First-principles data

In experiments on MgGeP2 (sphalerite, F-43m), the band gap is 2.0 eV. According to HSE06, MgGeP2 [No. 122] has a calculated lowest direct bandgap of 2.10 eV.
According to HSE06, CdBa2Se3 [No. 62] has a calculated lowest direct bandgap of 2.54 eV.
At the r2SCAN level, ThPbBa2O6 [No. 148] shows a calculated lowest direct bandgap of 3.31 eV.
In experiments on BiAgCs2Br6 (Fm-3m), the smallest direct gap is 2.5 eV (film, optical absorption). According to HSE06, BiAgCs2Br6 [No. 225] has a calculated lowest direct bandgap of 3.20 eV.
According to r²SCAN+rVV10, Cd3I4BrCl [No. 59] has a calculated lowest direct bandgap of 2.22 eV.
According to HSE06, CrTeCl [I41md] has a calculated lowest direct bandgap of 2.03 eV.
According to HSE06, CsLiN2H4 [No. 180] has a calculated lowest direct bandgap of 3.86 eV.
According to HSE06, Ga2ZnGeO6 [No. 146] has a calculated lowest direct bandgap of 4.32 eV.
According to HSE06, BeK4As2 [No. 166] has a calculated lowest direct bandgap of 1.57 eV.
At the HSE06 level, HfBa3S5 [No. 140] shows a calculated lowest direct bandgap of 2.31 eV.
At the PBE level, GaMgSbSe [No. 31] shows a calculated lowest direct bandgap of 0.73 eV.
According to HSE06, Li2NaH3 [No. 71] has a calculated lowest direct bandgap of 4.40 eV.
When GaSbO4 (tetragonal, P42/mnm) is measured, the density is 6.57 g/cm³. At the HSE06 level, GaSbO4 [Cmmm] shows a calculated lowest direct bandgap of 3.16 eV, a theoretical density of 6.58 g/cm3 and a formation energy with respect to competing phases of -99 meV atom⁻¹.
At the HSE06 level, 2H-MoS2 [P63/mmc] shows a calculated lowest direct bandgap of 2.17 eV.
According to HSE06+D3, BaSbO2Cl [No. 63] has a calculated lowest direct bandgap of 4.07 eV, a theoretical density of 5.43 g/cm3 and a formation energy with respect to competing phases of -50 meV atom⁻¹.
According to HSE06, Mg7H12F2 [No. 12] has a calculated lowest direct bandgap of 6.00 eV and a theoretical density of 1.14 g/cm3.
According to HSE06, Al2CuSbTe2 [No. 119] has a calculated lowest direct bandgap of 1.46 eV.
According to HSE06, KYSe2O6 [No. 62] has a calculated lowest direct bandgap of 5.71 eV.
According to HSE06, PdNa2Cl6 [No. 162] has a calculated lowest direct bandgap of 2.38 eV.
According to HSE06, Cd4CsAs3 [No. 123] has a calculated lowest direct bandgap of 0.84 eV.
As measured, TiZrO4 (alloy, Pbcn) has a band gap of 3.65 eV (diffuse reflectance at room temperature). At the HSE06 level, TiZrO4 [No. 7] shows a calculated lowest direct bandgap of 4.82 eV.
As measured, SnZnO3 (R-3) has an optical gap of 3.7 eV (at an unstated temperature, by optical absorption). At the HSE06 level, ilmenite-type SnZnO3 [No. 148] shows a calculated lowest direct bandgap of 3.44 eV.
According to HSE06+D3, Na2HSI [R3m] has a calculated lowest direct bandgap of 4.80 eV, a theoretical density of 3.15 g/cm3 and a formation energy with respect to competing phases of -6 meV atom⁻¹.
As measured, CuBiOSe (P4/nmm) has a density of 8.9 g/cm³ (ZrCuSiAs type, 298 K, theoretical density from lattice parameters). At the HSE06 level, CuBiOSe [No. 129] shows a calculated lowest direct bandgap of 1.27 eV, a theoretical density of 8.83 g/cm3 and a formation energy with respect to competing phases of -43 meV atom⁻¹.
At the HSE06 level, SrGa2P2 [P63/mmc] shows a calculated lowest direct bandgap of 1.16 eV.
According to HSE06, Al2Rb2Sb2O7 [No. 164] has a calculated lowest direct bandgap of 4.81 eV.
According to HSE06, K2TeO3 [P63] has a calculated lowest direct bandgap of 5.34 eV.
Experimentally, Bi2Te2S (R-3m) has a band gap of 0.22 eV (polycrystal, from the Seebeck coefficient against temperature). According to HSE06, tetradymite (Bi2Te2S) [R-3m] has a calculated lowest direct bandgap of 0.84 eV.
According to HSE06, cubic CdO2 [Pa-3] has a calculated lowest direct bandgap of 3.21 eV.
At the r²SCAN+rVV10 level, AuI2Br [No. 113] (no spin) shows a calculated lowest direct bandgap of 0.83 eV.
At the r²SCAN+rVV10 level, Cd3BaTe4 [No. 152] shows a calculated lowest direct bandgap of 1.68 eV.
In experiments on Li2WO4 (R-3), the optical gap is 3.5 eV (indirect-transition Tauc fit, Kubelka-Munk Tauc plot). At the HSE06 level, WLi2O4(IV) shows a calculated lowest direct bandgap of 5.57 eV and a calculated E_g (with SOC) of 5.28 eV.